In the lab, bulk Al2Ru (Fddd) shows a band gap of 0.3 eV (polycrystal, 95% dense, Arrhenius fit of resistivity above 500 K). Calculations on the (110) surface of Al2Ru (space group Fm-3m) (4.1 Å film) with GGA-PBEsol yield a calculated band gap of 0.00 eV.
With MACE-MPA-0 (machine-learned potential), we obtain for MgHgZnTe3 (space group Imm2, No. 44) a formation energy of -0.51 eV/atom.
Calculations on the (010) surface of KLaAl8 (space group C2/m) (8.9 Å film) with GGA-PBE yield a work function of 3.66 eV.
With rev-vdW-DF2, we obtain for substitutional Sb on the Te site (next to 3 W) in TaWTe4 (space group P-6m2, No. 187) (1 in 16) (remark: doubtful: the average over energy may be far from the value at the Fermi level itself, and can even change the other way) a density of states within about 0.4 eV of the Fermi level of 0.518 states/eV per atom.
With vdW-DF-C09, we obtain for a (0001) film of Co (about 14 Å thick, with Ni for the outermost Co) a magnetic moment of 1.32 μB/atom.
Calculations on substitutional Sn on the Sb site in CuPt-ordered GaAs0.5Sb0.5 (14.3% Sn) with GGA-PBEsol yield a density of states within about 0.4 eV of the Fermi level of 0.143 states/eV per atom.
With HSEsol, we obtain for Pb substituting for In (site 2 of 2) in In2Ga3AlN6 (space group P3m1) (1 in 8) a calculated widest gap near the Fermi level of 0.751 eV and a calculated gap between filled and empty levels of 0.000 eV.
With GGA-PBE, we obtain for the (010) surface of PtPdGeSi (space group P21/m) (3.6 Å film) a work function of 4.70 eV.
With HSE06@PBE, we obtain for ordered W0.5Mo0.5Te2 (space group P-6m2, No. 187) (under -1.5% of biaxial strain in the (0001) plane) a calculated widest gap near the Fermi level of 1.010 eV and a calculated gap between filled and empty levels of 1.010 eV.
Calculations on PbSnBr4 (space group C2/m, No. 12) with rev-vdW-DF2 yield a volume of 34.9 Å³/atom.
With BLYP, we obtain for ordered Na0.5Li0.5NbO3 (space group R3, No. 146) a calculated widest gap near the Fermi level of 3.156 eV and a calculated gap between filled and empty levels of 3.156 eV.
Calculations on the CaZn2Sb2(11-20) surface (space group P-3m1, No. 164) (8.7 Å film) with LDA yield an ionization potential of 4.15 eV.
Calculations on InGaNAs (space group P3m1, No. 156) with GGA-PBE yield a lattice constant a of 3.713 Å, a lattice constant c of 6.616 Å, a density of 5.749 g/cm³, a mean distance to the nearest neighbour of 2.278 Å and a shortest distance between two atoms of 2.186 Å.
Calculations on TaNbN (space group P3m1) with MACE-MPA-0 (machine-learned potential) yield a formation energy of -0.86 eV/atom.
In experiments on GaSe (P-6m2), the ionisation energy is 5.4 eV (ultraviolet photoemission in ultrahigh vacuum). With rVV10, we obtain for a sheet of γ-GaSe (space group R3m) (2 layers) an ionization potential of 5.58 eV.
With GGA-PBE, we obtain for substitutional P on the Si site in 2H-silicon carbide (space group P63mc, No. 186) (1 in 18) (remark: doubtful) a net spin moment of the cell of 0.244 μB and a largest spin moment on one atom of 0.014 μB.
With PET-OMat-S (machine-learned potential), we obtain for the (110) surface of rock-salt ScS (space group Fm-3m) (3.6 Å film) a surface energy of 0.97 J/m2.
With PBE+D3(BJ), we obtain for a sheet of NbWMoS6 (space group Cm) (2 layers) a cleavage energy of 0.63 J/m2.
With PBE+D3(BJ), we obtain for an atomically thin sheet of ordered W0.5Mo0.5O2 (space group Cm, No. 8) (3 layers) a cleavage energy of 0.49 J/m2.
Calculations on the (11-20) surface of Sr2F3Cl (space group R3m) (4.2 Å film) with PBE+D3(BJ) yield an ionization potential of 6.73 eV.
With r²SCAN+D3(BJ)-ATM, we obtain for a neutral missing Mo atom in MoRu3 (space group P63/mmc, No. 194) (24-atom cell) a density of states within about 0.4 eV of the Fermi level of 0.973 states/eV per atom.
Calculations on substitutional Ga on the Si site in Na2CdSiO4 (space group C2221, No. 20) (1 in 4) with GGA-PBEsol yield a substitution energy of 5.83 eV.
Calculations on the TiCrO4(1 0 0) surface (space group Pmn21, No. 31) (5.8 Å film) with WC yield an ionization potential of 5.43 eV.
With AM05, we obtain for ZrNb3Si2C6 (space group P3m1) a formation energy of 0.04 eV/atom.